SrPdGe3 (I4mm): theory against experiment

Debye temperature
- calculated, PET-OMAD-S (machine-learned potential): 244 K
- calculated, GGA-PBEsol: 274.3 K
- calculated, HSE06 hybrid DFT: 249.1 K
- calculated, r2SCAN meta-GGA: 262 K
- experiment: 268 K (polycrystal, calorimetric, low-temperature heat capacity)

Lattice constant a
- calculated, r2SCAN meta-GGA: 4.497 Å
- calculated, GGA-PBEsol: 4.463 Å
- experiment: 4.468 Å (X-ray powder diffraction)

Superconducting temperature
- calculated, isotropic Eliashberg theory in r2SCAN: 1.2 K
- calculated, anisotropic Eliashberg theory in r2SCAN: 1.3 K
- calculated, isotropic Eliashberg theory in PBEsol: 0.5 K
- calculated, anisotropic Eliashberg theory in PBEsol: 0.6 K
- calculated, r2SCAN meta-GGA: 1.1 K
- calculated, r2SCAN, by Allen and Dynes formula: 1.2 K
- calculated, r2SCAN, by McMillan's formula: 1.2 K
- experiment: 1.5 K (BaNiSn3 type, polycrystal, resistivity)
- experiment: 1.49 K (BaNiSn3 type, heat capacity)